First-principles data

stishovite (silica), uniaxial strain ∥ [110]: -3.6% by MACE-MPA-0 (machine-learned potential) -> volume 8 Å^3/atom [measured: unstrained SiO2 (P42/mnm): volume 7.75 Å³/atom (diffraction)]
K4CdP2 in R-3m, +1.6% uniaxial strain along [11-20] by DFT-PBEsol -> lowest optical-branch frequency at the BZ center (negative for an imaginary mode) 50.88 cm-1
Cd3Zn2S3Se2 in Cm, +2.25% strain along [001], no Poisson relaxation by DFT-r2SCAN -> hole effective mass (harmonic mean over directions) 0.332 m0, strain energy 3.638 meV atom⁻¹, σ_uniaxial (tensile > 0) 2.378 GPa
ordered Si0.5Sn0.5 in C222 by revTPSS -> N(E) within ~0.4 eV of EF 0.428 states/eV per atom
TiVO4 in I-4m2, +1.2% isotropic strain within the (001) plane by DFT-PBE -> unit-cell parameter a 3.817 Å, cell length c 9.405 Å, density 3.946 g cm⁻³, average nearest-neighbour interatomic distance 1.942 Å, min. O–1NN distance 1.939 Å, longest O bond length in the first coordination shell 2.009 Å
wurtzite silicon carbide by DFT-PBEsol -> unit-cell parameter a 3.078 Å, cell length c 5.051 Å, density 3.214 g cm⁻³, average nearest-neighbour interatomic distance 1.884 Å, min. Si–1NN distance 1.884 Å, longest Si bond length in the first coordination shell 1.898 Å [measured: a = 3.082, c = 5.039 Å (α, hexagonal), density 3.2 g/cm³ (2H wurtzite, single crystal, X-ray density, X-ray diffraction)]
B2 MgAg in Pm-3m, +1.5% biaxial (111) strain at constant perpendicular cell length by DFT-PBEsol (remark: without LO-TO splitting) -> highest optical phonon frequency at Γ 206 cm-1
NaCl-type holmium arsenide, -3% isotropic strain within the (110) plane by revTPSS (remark: not the ground state; doubtful) -> N(E) within ~0.2 eV of EF 1.012 states/eV per atom, spin polarization around the Fermi energy -79.49 %
MoSi2-type HfPd2, +2.4% isotropic strain within the (001) plane by DFT-PBE -> volume 18 Å^3/atom
CdHg3Se4 in P-43m, -1.5% biaxial strain in the (001) plane by Stillinger-Weber (force field) (remark: without LO-TO splitting) -> highest optical phonon frequency at Γ 236 cm-1
NaBSe2 in P3m1 by DFT-HSE06 -> calculated direct gap Eg,dir 0.277 eV
β-LiAg in Pm-3m by DFT-PBE -> Hill-averaged Poisson ratio 0.345